Computed values

Crystal, Symmetry, Case, Method, Remark, ω_max(Γ) [cm-1], experimental value
Mg₃PAs, Pmm2, "+3% biaxial strain in (010), no Poisson relaxation", DFT (PBEsol), without LO-TO splitting, 343, -
MnZn, Pm-3m, -, DFT (PBE), not the ground state; without LO-TO splitting, 238, -
cubic perovskite lanthanum aluminate, -, +1% strain applied along the [110] axis, DFT (PBE), without LO-TO splitting, 647, -
gamma-titanium monohydride, P4₂/mmc, under biaxial strain of -1.5% in the (001) plane, DFT (PBE), without LO-TO splitting, 1445, -
Li₂TaNbS₆, R3, -, SevenNet-0 (machine-learned potential), without LO-TO splitting, 378, -
zinc-blende cadmium telluride, -, under biaxial strain of -2.4% in the (001) plane, bond-order (force field), without LO-TO splitting, 190, unstrained CdTe (F-43m): highest zone-centre phonon 141 cm⁻¹ (Raman scattering)
Sr₂ZrPbO₆, P4/mmm, -, DFT (PBEsol), without LO-TO splitting, 749, -
Mg₄GeSiO₈, P3m1, -, DFT (PBEsol), without LO-TO splitting, 933, -
titanium, P6/mmm, under 4 GPa pressure, DFT (PBE), without LO-TO splitting, 227, -
TiMo, Cmmm, +0.5% uniaxial strain along [010], DFT (PBE), without LO-TO splitting, 229, -
Ta₂WMoP₄, Pmm2, -, PET-OMAD-S (machine-learned potential), without LO-TO splitting, 422, -
calcium hexaboride, Pm3̄m, -, PET-MAD-S 1.6 (machine-learned potential), without LO-TO splitting, 1168, "highest zone-centre phonon 1279 cm⁻¹ (powder, Raman at ambient pressure)"
Ga2SeS, -, "sheet, -1% biaxial strain in its plane", DFT (PBEsol), without LO-TO splitting, 354, -
Sn₂GeSiO₈, I4̄, -, rigid-ion Morse (force field), without LO-TO splitting, 884, -
Sc4HfZrSi2O14, Cm, -, SevenNet-l3i5 (machine-learned potential), without LO-TO splitting, 1005, -
Ge2Sb2S5, P-3m1, -, DFT (LDA), without LO-TO splitting, 288, -
Cd₃Se₂Te, P3m1, -, MACE-MPA-0+D3(BJ) (machine-learned potential), without LO-TO splitting, 184, -
In₆P₂NAs₃, P31m, -, MACE-MPA-0 (machine-learned potential), without LO-TO splitting, 426, -
CdAg, Pm-3m, -, TPSS, without LO-TO splitting, 140, -
HfGeSi₄N₈, F4̄3m, -, GFN1-xTB (tight binding), without LO-TO splitting, 868, -
ZnMnSb₂, P4/nmm, -, PET-OMat-S (machine-learned potential), not the ground state; without LO-TO splitting, 202, -
Cd₂SeTe, P3m1, under biaxial strain of +1.5% in the (0001) plane, DFT (PBE), without LO-TO splitting, 162, -
NiAs-type scandium monotelluride, -, -, DFT (PBEsol), without LO-TO splitting, 229, -
GeBiSbTe₄, C2/m, -, MACE-MPA-0 (machine-learned potential), without LO-TO splitting, 143, -
CdZnSe₂, P3m1, "+1% biaxial strain in (0001), no Poisson relaxation", PET-MAD-S 1.6 (machine-learned potential), without LO-TO splitting, 202, -
BaCdF₂Cl₂, R3̄m, at the lattice parameters of BaHgF₂Cl₂, DFT (PBEsol), without LO-TO splitting, 330, -
InGaSe₂, -, freestanding sheet, PET-OMat-S (machine-learned potential), without LO-TO splitting, 253, -
InGa3Se2S2, P3m1, "+3% uniaxial strain along [1-100], other dimensions held", PBE+D3(BJ), without LO-TO splitting, 310, -
fluorite-type cobalt disilicide, Fm3̄m, +0.5% strain applied along the [111] axis, DFT (LDA), without LO-TO splitting, 353, -
δ-tungsten mononitride, P6̄m2, -, CHGNet 0.3.0 (machine-learned potential), without LO-TO splitting, 293, -
aluminum diboride, P6/mmm, -, WC, without LO-TO splitting, 1002, "highest zone-centre phonon 980 cm⁻¹ (hexagonal AlB2-type, Raman scattering)"
cubic BaF2, Fm-3m, -1% biaxial strain in the (110) plane, DFT (PBE), without LO-TO splitting, 243, "unstrained BaF2 (fluorite, Fm-3m): highest zone-centre phonon 240.9 cm⁻¹ (single crystal, 300 K, Raman spectroscopy)"